Q: What does r2SCAN+rVV10 give for CsTbZnSe3 (No. 63)?
A: The atomic volume is 29.7 Å3/atom.
Experimentally, it has a volume of 29.93 Å³/atom (153 K, diffraction).

Task: estimate the r²SCAN result for MgV2Ru3 (No. 123).
Answer: atomic volume 13.9 Å3/atom

Q: What does r2SCAN+rVV10 give for Y2TeSe (No. 160)?
A: The atomic volume is 26.3 Å3/atom.

Task: estimate the r2SCANh result for PbCu7In8S16 (No. 82).
Answer: atomic volume 22.3 Å3/atom

Task: estimate the r2SCAN+rVV10 result for KAg3Te2 (C2/m).
Answer: atomic volume 27.1 Å3/atom
Experimentally, it has a volume of 27.66 Å³/atom (diffraction).

Task: estimate the r2SCAN+rVV10 result for Ag2MoBr6 (No. 148).
Answer: atomic volume 27.0 Å3/atom

Q: What does r2SCAN+U give for LiVSi2O6 clinopyroxene (No. 15)?
A: The atomic volume is 10.4 Å3/atom.
When LiVSi2O6 (C2/c) is measured, the volume is 10.33 Å³/atom (293 K, diffraction).

Task: estimate the r2SCAN+U result for Fe2P2O7 (No. 14).
Answer: atomic volume 11.1 Å3/atom
As measured, it has a volume of 10.37 Å³/atom (296 K, diffraction).

Q: What does GGA-PBEsol give for YZrN2 (No. 166)?
A: The atomic volume is 12.8 Å3/atom.

Task: estimate the r2SCANh result for Ca2CdN2 (No. 139).
Answer: atomic volume 17.1 Å3/atom

Task: estimate the HSE result for Cd2GaPN4 (No. 82).
Answer: atomic volume 12.2 Å3/atom

Q: What does r²SCAN give for NbGe32Si31 (No. 215)?
A: The atomic volume is 21.5 Å3/atom.

Task: estimate the HSE06+D3 result for Ca3TeO6 (P21/c).
Answer: atomic volume 12.6 Å3/atom

Q: What does HSE06+D3 give for tetragonal ZrOS (P4/nmm)?
A: The atomic volume is 13.2 Å3/atom.
Experimentally, ZrOS (P213) has a volume of 15.40 Å³/atom (diffraction).

Task: estimate the r²SCAN result for ThW2SiC (No. 63).
Answer: atomic volume 16.9 Å3/atom

Task: estimate the r²SCAN result for TcAg8Ge7Si8P24 (No. 8).
Answer: atomic volume 20.0 Å3/atom